When a substitutional hafnium impurity at the tungsten site in Si6TaW2 (C2/m) (1 in 6) is calculated with PBE, the lattice constant a is 8.682 Å, the lattice constant b is 3.266 Å, the lattice constant c is 9.789 Å, the mean distance from the doped site to its 10 nearest neighbours is 2.706 Å and the change in volume per atom is 1.925 %.
We ran PBE on ordered In0.4Al0.6Sb (Cm) and found that its lattice constant a is 7.827 Å, its lattice constant b is 4.519 Å and its lattice constant c is 18.64 Å.
We ran PBE on a substitutional scandium impurity at the zirconium site in NbSi2Zr (Pmc2_1) (25% Sc) and found that its lattice constant a is 3.755 Å, its lattice constant b is 5.187 Å, its lattice constant c is 6.788 Å, its mean distance from the doped site to its 7 nearest neighbours is 2.719 Å and its change in volume per atom is -0.239 %.
We ran PBE+D3(BJ) on Sb substituting for Se (site 2 of 4) in NbSeTe (P3m1) (8.33% Sb) and found that its lattice constant a is 3.515 Å, its lattice constant c is 25.52 Å, its mean distance from the doped site to its 3 nearest neighbours is 2.796 Å and its change in volume per atom is 0.104 %.
When a substitutional aluminum impurity at the gallium site in AuGaLi2 (F-43m) (1 in 8) is calculated with r2SCAN, the lattice constant a is 6.159 Å, the mean distance from the doped site to its 8 nearest neighbours is 2.664 Å and the change in volume per atom is -0.161 %.
We ran PBE on a substitutional platinum impurity at the cobalt site in CoMnNb2Sb2 (R3m) (1 in 4) and found that its lattice constant a is 4.276 Å, its lattice constant c is 20.69 Å, its mean distance from the doped site to its 8 nearest neighbours is 2.715 Å and its change in volume per atom is 2.250 %.
We ran PBEsol on Ge5SiN8 (F-43m) and found that its lattice constant a is 8.151 Å.
We ran PBE on a substitutional arsenic impurity at the germanium site (next to 3 Ge and 1 Si) in ordered Si0.5Ge0.5 (P2_1/m) (under -1.2% of biaxial strain in the (001) plane ({110} on the underlying cubic axes), 1 in 16) and found that its lattice constant a is 5.532 Å, its lattice constant b is 3.925 Å, its lattice constant c is 8.030 Å, its mean distance from the doped site to its 4 nearest neighbours is 2.498 Å and its change in volume per atom is 0.578 %.
We ran PBE on Ge (germanium) (P-3m1) (under -2% of biaxial strain in the (0001) plane) and found that its lattice constant a is 3.983 Å and its lattice constant c is 6.738 Å.
When a substitutional aluminum impurity at the gallium site in ordered Sc0.8Ga0.2N (R-3m) (1 in 4) is calculated with PBEsol, the lattice constant a is 3.135 Å, the lattice constant c is 37.98 Å, the mean distance from the doped site to its 6 nearest neighbours is 2.121 Å and the change in volume per atom is -0.484 %.
We ran PBE on a substitutional chlorine impurity at the carbon site (next to 1 Nb and 5 Ti) in C4NbTi7 (R3m) (12.5% Cl) and found that its lattice constant a is 6.171 Å, its lattice constant c is 15.08 Å, its mean distance from the doped site to its 6 nearest neighbours is 2.335 Å and its change in volume per atom is 2.390 %.
When Ni7Si4 (P-6m2) is calculated with PBE, the lattice constant a is 3.862 Å and the lattice constant c is 9.847 Å.
When Ge2NiPd2Ru (P-4m2) is calculated with PBEsol, the lattice constant a is 3.634 Å and the lattice constant c is 6.412 Å.
When a substitutional cadmium impurity at the silver site (site 3 of 3) in dyscrasite (Ag3Sb) (Pmm2) (1 in 24) is calculated with PBEsol, the lattice constant a is 3.234 Å, the lattice constant b is 4.655 Å, the lattice constant c is 5.054 Å, the mean distance from the doped site to its 12 nearest neighbours is 3.027 Å and the change in volume per atom is 0.765 %.
When O substituting for N in VWCN (R3m) (25% O) is calculated with PBEsol, the lattice constant a is 3.017 Å, the lattice constant c is 14.85 Å, the mean distance from the doped site to its 6 nearest neighbours is 2.277 Å and the change in volume per atom is 1.337 %.
We ran LDA on a substitutional indium impurity at the zinc site in ordered Cd0.75Zn0.25S (P-43m) (12.5% In) and found that its lattice constant a is 5.679 Å, its mean distance from the doped site to its 4 nearest neighbours is 2.510 Å and its change in volume per atom is 1.353 %.
When a substitutional nitrogen impurity at the sulfur site (site 2 of 4) in MoS2Se2W (Pm) (1 in 8) is calculated with r2SCAN+D3(BJ), the lattice constant a is 5.576 Å, the lattice constant b is 3.220 Å, the lattice constant c is 12.70 Å, the mean distance from the doped site to its 3 nearest neighbours is 1.997 Å and the change in volume per atom is -1.054 %.
We ran PBE+D3(BJ) on SnPtS4 (P3m1) and found that its lattice constant a is 3.607 Å and its lattice constant c is 10.90 Å.
We ran PBEsol on AlC2Nb2Ti (P3m1) and found that its lattice constant a is 3.092 Å and its lattice constant c is 18.71 Å.
We ran PBE+D3(BJ) on Bi2Pd (I4/mmm) (under -1.2% of biaxial strain in the (001) plane) and found that its lattice constant a is 3.334 Å and its lattice constant c is 12.87 Å. Experiment gives unstrained Bi2Pd (body-centred tetragonal beta phase, I4/mmm) a = 3.362, c = 12.983 Å.
When cadmium on a lattice site in bcc indium (1 in 32) is calculated with PBE, the lattice constant a is 3.806 Å, the mean distance from the doped site to its 8 nearest neighbours is 3.247 Å and the change in volume per atom is -0.464 %.
We ran r2SCAN on a substitutional silicon impurity at the gallium site in Al3As2GaP2 (Pm) (1 in 4) and found that its lattice constant a is 6.803 Å, its lattice constant b is 3.928 Å, its lattice constant c is 6.804 Å, its mean distance from the doped site to its 4 nearest neighbours is 2.342 Å and its change in volume per atom is -0.583 %.
When a substitutional germanium impurity at the silicon site in orthorhombic platinum silicide (Pnma) (12.5% Ge) is calculated with PBEsol, the lattice constant a is 5.601 Å, the lattice constant b is 3.622 Å, the lattice constant c is 5.935 Å, the mean distance from the doped site to its 8 nearest neighbours is 2.650 Å and the change in volume per atom is 1.086 %.
When Ag substituting for Fe (next to 4 Fe, 4 Ni and 4 Pt) in Fe5Co2Pt2Ni (P4/mmm) (10% Ag) is calculated with PBEsol, the lattice constant a is 2.698 Å, the lattice constant c is 16.75 Å, the mean distance from the doped site to its 12 nearest neighbours is 2.677 Å and the change in volume per atom is 2.161 %.
When AlAsGa2P2 (P3m1) is calculated with PBE, the lattice constant a is 3.951 Å and the lattice constant c is 9.662 Å.
We ran PBEsol on As2CaCo2 (I4/mmm) and found that its lattice constant a is 3.952 Å and its lattice constant c is 10.10 Å. Experimentally, it has c = 10.273 Å (ThCr2Si2-type collapsed tetragonal, x-ray diffraction).
We ran r2SCAN on a substitutional carbon impurity at the nitrogen site in wurtzite boron nitride (1 in 18) and found that its lattice constant a is 2.552 Å, its lattice constant c is 4.228 Å, its mean distance from the doped site to its 4 nearest neighbours is 1.580 Å and its change in volume per atom is 0.843 %.
When Ga substituting for Ge in Li2CaGeSO3 (Cm) (1 in 4) is calculated with PBEsol, the lattice constant a is 6.860 Å, the lattice constant b is 7.101 Å, the lattice constant c is 5.231 Å, the mean distance from the doped site to its 3 nearest neighbours is 1.850 Å and the change in volume per atom is -0.212 %.
When Al3N8V3 (R3) is calculated with PBEsol, the lattice constant a is 9.712 Å and the lattice constant c is 5.865 Å.
When LiNa2Sn (P6_3/mmc) is calculated with PBE, the lattice constant a is 5.006 Å, the lattice constant c is 10.15 Å, the density is 2.588 g/cm³, the mean distance to the nearest neighbour is 3.116 Å and the shortest distance between two atoms is 2.890 Å.
When AuLaO2 (R-3m) is calculated with PBEsol, the lattice constant a is 3.854 Å and the lattice constant c is 17.71 Å.
When Si3GeC2O4 (C2) is calculated with r2SCAN+D3(BJ), the lattice constant a is 4.216 Å, the lattice constant b is 12.13 Å, the lattice constant c is 4.216 Å, the density is 3.773 g/cm³, the mean distance to the nearest neighbour is 1.716 Å and the β of the conventional cell is 90.23 °.